When ScAl6GaAs8 [#156] is calculated with WC, the computed band gap is 0.9 eV. We ran TPSS on SiC [#156] and found that its computed band gap is 0.0 eV. Experimentally, SiC (4H, P63mc) has a band gap of 3.2 eV (indirect). We ran revTPSS on Hf3Rh4Ni [#123] and found that its computed band gap is 0.0 eV. We ran HSE on ZnGa2Po4 [#5] and found that its computed band gap is 0.8 eV. We ran r²SCAN on rhombohedral Al4C3 (shear strain of +2.25% between the [0001] and [11-20] directions) and found that its computed band gap is 1.6 eV. Measurements on unstrained Al4C3 (R-3m) find a band gap of 2.3 eV (single crystal, optical absorption). We ran LDA on Sc4SnBiTe2 [#10] and found that its computed band gap is 0.0 eV. When Au4Ag4Ge [I4/mmm] is calculated with HSE12s, the computed band gap is 0.0 eV. We ran HSE06+D3(BJ) on C10H24Cu2N4O8 [P-1] (at 4 GPa) (remark: not the ground state) and found that its computed band gap is 3.4 eV. When Zn4Cu3 [#139] (-1.5% uniaxial strain parallel to [110]) is calculated with r²SCAN, the computed band gap is 0.0 eV. We ran N12-SX on Li3AcSb2 [#164] (in the unit cell of Li3AcBi2) and found that its computed band gap is 0.5 eV. When HfSnPtS6 [#156] is calculated with HSE06+D3(BJ), the computed band gap is 1.5 eV. When In3AlAs2Sb2 [#38] (in the unit cell of In3AlP2Sb2) is calculated with HSE, the computed band gap is 0.7 eV. We ran HSEsol on AgTlS2 [#38] and found that its computed band gap is 0.0 eV. In experiments on AgTlS2 (phase not stated), the band gap is 1.1 eV. We ran DD-r2SCANH on C8H2Cl4O4 [C2/m] (at 4.5 GPa) and found that its computed band gap is 5.5 eV. We ran r2SCAN+rVV10 on CaCu4In [#216] (at 4 GPa) and found that its computed band gap is 0.0 eV. We ran HSE on Cs2UO4 [#139] and found that its computed band gap is 3.7 eV.